Computed values

## TiCdCu2Sr2S6 (P2_1/c, no. 14)
r²SCAN results
volume per atom: 20.0 Å3/atom

## Ni3Co2O6 (C2/m)
r2SCAN+U results
volume per atom: 9.3 Å3/atom

## ZnK4Se3 (P2_1/m, no. 11)
r2SCAN+rVV10 results
volume per atom: 32.9 Å3/atom

## vysotskite (palladium sulfide)
r²SCAN results
volume per atom: 17.4 Å3/atom
observed: volume 17.07 Å³/atom (diffraction)

## Ta7B2C6 (Immm)
r²SCAN results
volume per atom: 10.6 Å3/atom

## cadmium titanate (R3c, no. 161)
r²SCAN results
volume per atom: 11.3 Å3/atom
observed: CdTiO3 (Pna21): volume 11.03 Å³/atom (diffraction)

## Mg3SiTe (R-3m, no. 166)
r2SCAN+rVV10 results
volume per atom: 25.7 Å3/atom

## HfScO3F (P2_1/c, no. 14)
r²SCAN results
volume per atom: 11.5 Å3/atom

## Cu6Ge4Si6P12S (I-43m, no. 217)
r2SCAN+rVV10 results
volume per atom: 17.6 Å3/atom

## K2Y4C7N14 (C2/m, no. 12)
r²SCAN results
volume per atom: 13.7 Å3/atom

## CuTi8C3N4 (P4_332, no. 212)
r²SCAN results
volume per atom: 10.4 Å3/atom

## ThEuSe2 (R-3m, no. 166)
r²SCAN results
volume per atom: 26.9 Å3/atom

## SbTeO3Cl (Pnma, no. 62)
r2SCAN+D4 results
volume per atom: 18.3 Å3/atom

## Bi6Hf9Te16 (P3)
r2SCAN+rVV10 results
volume per atom: 32.4 Å3/atom

## ZnY2SbBr (R-3m, no. 166)
r²SCAN results
volume per atom: 28.1 Å3/atom

## TiCoGa5 (P4/mmm)
BEEF-vdW results
volume per atom: 15.7 Å3/atom

## BiBa2I (R-3m, no. 166)
HSE results
volume per atom: 47.6 Å3/atom

## HgIn3Ge3SbO14 (R-3m)
r²SCAN results
volume per atom: 11.1 Å3/atom

## RaBON (R-3c, no. 167)
r2SCAN+D4 results
volume per atom: 16.1 Å3/atom

## K2BiSbTe4 (R-3m)
r²SCAN results
volume per atom: 36.5 Å3/atom

## wurtzite CdS (P63mc)
r2SCAN+rVV10 results
volume per atom: 25.0 Å3/atom
observed: volume 25.12 Å³/atom (diffraction)

## Os2NbTa2 (I4/mmm, no. 139)
r²SCAN results
volume per atom: 16.5 Å3/atom

## Sn3Hf2O10 (Pmn2_1, no. 31)
HSE results
volume per atom: 12.2 Å3/atom

## In13N8 (R3m, no. 160)
r2SCAN+rVV10 results
volume per atom: 18.3 Å3/atom